{"compound": "KLaSn2O6", "space_group": "P4/mmm", "method": "PBE", "remark": "doubtful", "theoretical Eg [eV]": 1.27}
{"compound": "TiNbO4", "space_group": "Cmmm", "method": "PBE", "ΔEf [eV per atom]": -2.79}
{"compound": "PbSb2Te4", "system": "sheet", "method": "PBE", "valence band maximum below the vacuum level [eV]": 5.16}
{"compound": "MgMo4Al intermetallic", "space_group": "C2/m", "method": "PET-OMat-S (machine-learned potential)", "V/N [A^3/atom]": 16.3}
{"compound": "La2ScAlO6 (lanthanum scandium aluminum oxide)", "space_group": "Fm-3m", "method": "PBEsol", "theoretical Eg [eV]": 3.16}
{"compound": "Sc3FeC4 (scandium iron carbide)", "space_group": "Immm", "method": "PBEsol", "V/N [A^3/atom]": 10.8, "lab value": "volume 11.16 Å³/atom (293 K, diffraction)"}
{"compound": "Ir2PtNiSi4 (iridium platinum nickel silicide)", "space_group": "Pm", "method": "WC", "density of states within about 0.2 eV of the Fermi energy [states/eV per atom]": 0.198}
{"compound": "Ge2HfTiO6", "space_group": "Amm2", "system": "same cell size and shape as Sn2HfTiO6", "method": "PBEsol", "wavenumber of the lowest-lying optical phonon at the Brillouin zone centre (negative if imaginary) [cm^-1]": -199.3, "average high-frequency dielectric constant": 6.003, "n∞ (orientational average)": 2.450}
{"compound": "WMo3Te8", "space_group": "Imm2", "system": "-0.5% uniaxial strain along [100]", "method": "rev-vdW-DF2", "strain energy Es [meV atom⁻¹]": 0.261, "applied uniaxial stress (σ > 0 for tension) [GPa]": -0.605}
{"compound": "TiP (titanium phosphide)", "space_group": "P6_3/mmc", "method": "PBE", "V/N [A^3/atom]": 15.5}
{"compound": "SnSi7 (tin silicide)", "space_group": "Pm", "method": "PET-MAD-S 1.6 (machine-learned potential)", "V/N [A^3/atom]": 21.8}
{"compound": "rutile GeO2", "space_group": "P42/mnm", "system": "at 4 GPa", "method": "rigid-ion Morse (force field)", "V/N [A^3/atom]": 9.3, "lab value": "GeO2 (P42/mnm) at ambient pressure: volume 9.21 Å³/atom (diffraction)"}